Simulation summary

Task: estimate the DFT-PBEsol result for hexagonal LaCl3 ((0001) in-plane biaxial strain of +2.4%).
Answer: theoretical band-gap energy 3.7 eV
As measured, unstrained LaCl3 (P63/m) has a band gap of 7.0 eV.

Task: estimate the SevenNet-0 (machine-learned potential) result for trigonal Li2Ag4O3 (space group P-3m1).
Answer: V/N 14 Å³ per atom

Q: What does PBE+D3 give for ZnSnO2 (space group P4mm)?
A: The hole effective mass (harmonic mean over directions) is 0.993 m0.

Q: What does WC give for YScInN3 (space group C2/m) (C2/m order with 57% unlike pairs) (remark: doubtful: it includes the strain energy of another functional's geometry)?
A: The configurational energy relative to the ordered C2/m structure containing 71% unlike pairs is -12.12 meV atom⁻¹.

Task: estimate the rev-vdW-DF2 result for monoclinic ordered GeS0.25Se0.75 (space group Pm) (-2.4% equibiaxial strain in (001), other strain components zero).
Answer: electron effective mass m* 0.20 m0

Task: estimate the DFT-PBE result for rhombohedral AlB4As5 (space group R3m).
Answer: E_form 0.0 eV atom⁻¹

Task: estimate the AM05 result for monoclinic ordered ZnS0.75Te0.25 (space group Cm).
Answer: electron effective mass m* 0.16 m0

Q: What does r²SCAN+rVV10 give for orthorhombic Sn2SbTaO6 (space group Pmm2)?
A: The theoretical band-gap energy is 1.1 eV.

Q: What does DFT-PBE give for orthorhombic Ti3W4 (space group Fmmm) (+1.6% uniaxial strain parallel to [001])?
A: The mean density of states in a window of roughly ±0.2 eV centred on EF is 1.214 states/eV per atom, the E_strain is 2.321 meV atom⁻¹ and the longitudinal stress in uniaxial tension (+) or compression (−) is 3.026 GPa.

Q: What does DFT (LDA) give for monoclinic Si2GeN4 (space group P2_1/m) (ε = +2% along [100], all other strain components zero)?
A: The theoretical band-gap energy is 3.7 eV.

Q: What does DFT-PBEsol give for Hf4NbN5 (space group Immm)?
A: The ρ_calc is 13.05 g/cm³, the average nearest-neighbor distance ⟨dNN⟩ is 2.219 Å, the lattice parameter along the a axis is 3.156 Å, the lattice constant b is 4.475 Å, the lattice parameter c is 15.80 Å and the average Hf-site bond length (6 nearest neighbors) is 2.233 Å.

Q: What does DFT-r2SCAN give for MgSnO2 (space group P4/nmm)?
A: The hole effective mass (harmonic mean over directions) is 1.007 m0.

Q: What does GW (G₀W₀@PBE) give for rock-salt RbCl (space group Fm-3m)?
A: The theoretical band-gap energy is 7.8 eV.
As measured, RbCl (Fm-3m) has a band gap of 8.2 eV (rocksalt, 80 K, direct, Γ15(3/2)-Γ1 interband threshold, optical absorption).

Q: What does rSCAN give for trigonal Ti3Ta3Al2C4 (space group P-3m1) (remark: doubtful: it includes the strain energy of another functional's geometry)?
A: The E_form is -0.9 eV atom⁻¹.

Task: estimate the MACE-MPA-0 (machine-learned potential) result for NiVTe4 (space group P21/m) (+1.2% uniaxial strain along [010]).
Answer: V/N 26 Å³ per atom

Q: What does AM05 give for nordenskiöldine (CaB2SnO6) (at 4 gigapascals)?
A: The theoretical minimum vertical band gap is 4.158 eV.

Q: What does DFT-HSE06 give for wurtzite Si0.5Ge0.5?
A: The theoretical band-gap energy is 1.0 eV.
As measured, Si0.5Ge0.5 (alloy, amorphous) has an optical gap of 1.43 eV (film, hydrogenated a-Si,Ge:H, about 50 at.% Ge, magnetron sputtered, Tauc plot).

Q: What does MACE-MPA-0 (machine-learned potential) give for hexagonal SrSnSe3 (space group P6_3mc)?
A: The lowest optical-branch frequency at the BZ center (negative for an imaginary mode) is -68.72 cm⁻¹.

Task: estimate the DFT (LDA) result for tetragonal SrCaRuO4 (space group I4mm) (remark: doubtful: it includes the strain energy of another functional's geometry).
Answer: E_form -2.4 eV atom⁻¹

Q: What does DFT-PBEsol give for orthorhombic Ga (space group Cmce) (ε = -2.4% along [010], all other strain components zero) (remark: doubtful)?
A: The E_strain is 4.611 meV atom⁻¹.

Task: estimate the DFT-PBEsol result for NbW2GeSi5 (space group Cm).
Answer: mean density of states in a window of roughly ±0.2 eV centred on EF 0.259 states/eV per atom

Q: What does MACE-MPA-0 (machine-learned potential) give for PtPdSi (space group F-43m)?
A: The E_form is 0.0 eV atom⁻¹.

Task: estimate the WC result for rhombohedral SbAs (space group R3m).
Answer: mean density of states in a window of roughly ±0.2 eV centred on EF 0.093 states/eV per atom

Q: What does DFT-HSE06 give for cubic TiSiO4 (space group F-43m)?
A: The theoretical minimum vertical band gap is 6.153 eV.

Q: What does DFT-PBEsol give for anatase (TiO2) (-1.2% uniaxial strain parallel to [001])?
A: The V/N is 11 Å³ per atom.
Measurements on unstrained TiO2 (I41/amd) find a volume of 11.36 Å³/atom (diffraction).

Q: What does DFT-PBEsol give for Sr2PbTiO6 (space group P4mm)?
A: The electron effective mass m* is 0.31 m0.

Q: What does DFT-r2SCAN give for trigonal TiMo3CN3 (space group P3m1) ((0001) in-plane biaxial strain of +1.6%)?
A: The V/N is 10 Å³ per atom.

Q: What does GLLB-SC give for wurtzite GaP (space group P63mc)?
A: The theoretical band-gap energy is 2.3 eV.
As measured, GaP (P63mc) has a band gap of 2.19 eV (nanostructure, film, 10 K, photoluminescence excitation).

Q: What does PBE+D3(BJ) give for rhombohedral WS2 (-1.6% uniaxial strain parallel to [11-20])?
A: The lowest optical-branch frequency at the BZ center (negative for an imaginary mode) is 295.7 cm⁻¹.

Task: estimate the DFT-PBEsol result for rhombohedral Zn2GaSc3O8 (space group R-3m).
Answer: hole effective mass (harmonic mean over directions) 1.437 m0, Voigt–Reuss–Hill shear modulus 73.05 GPa, VRH-averaged elastic modulus E 191.0 GPa, C11 280.9 GPa and C12 118.7 GPa

Task: estimate the DFT-PBEsol result for beta-Ge3N4 ((0001) in-plane biaxial strain of +1.5%).
Answer: lattice parameter along the a axis 8.215 Å, lattice parameter c 3.077 Å, ρ_calc 5.059 g/cm³, average nearest-neighbor distance ⟨dNN⟩ 1.856 Å, shortest N nearest-neighbour distance 1.855 Å and longest N bond length in the first coordination shell 1.877 Å
In the lab, unstrained Ge3N4 (P63/m) shows a = 8.038, c = 3.074 Å (powder). In the lab, unstrained Ge3N4 (phase not stated) shows a density of 5.2 g/cm³.

Task: estimate the DFT-r2SCAN result for tetragonal Fe2Co3Ni3 (space group P4mm) (+1% uniaxial strain parallel to [001]).
Answer: total magnetic moment per atom 1.6 μ_B/atom